Computed values

rock-salt BaS in Fm-3m, (110) surface, 15.7 Å film / DFT-HSE06 / E_vac − E_VBM 4.38 eV [expt.: BaS (cubic, Fm-3m): ionisation energy 4.9 eV (298 K, photoelectric threshold)]
B6N3As2P in P31m, (10-10) surface, 13.4 Å film / DFT-PBE / E_vac − E_VBM 4.21 eV
SnGeO4 (010) in Cmmm, no. 65, 6.6 Å thick / RPBE / E_vac − E_VBM 7.53 eV
niobium pentoxide, neutral Nb-site vacancy (5-fold site) in a sheet, cell size N_atoms = 28 / DFT-HSE06 (remark: doubtful) / E_vac − E_VBM 9.65 eV
CdMgCl4 in C2/m, no. 12, free-standing 2D crystal, thickness of 2 layers / PBEsol+D3 / E_vac − E_VBM 7.93 eV
Zn2CdMgS4 (11-20) in P3m1, no. 156, 5.9 Å thick / revPBE / E_vac − E_VBM 6.04 eV
AlSb in F-43m, (110) surface, 8.7 Å film / PBE+D3 / E_vac − E_VBM 4.70 eV [expt.: ionisation energy 5.22 eV ((110) face)]
LiAsSe2 in C2/m, (110) surface, 16.2 Å film / HSE06@PBE / E_vac − E_VBM 5.25 eV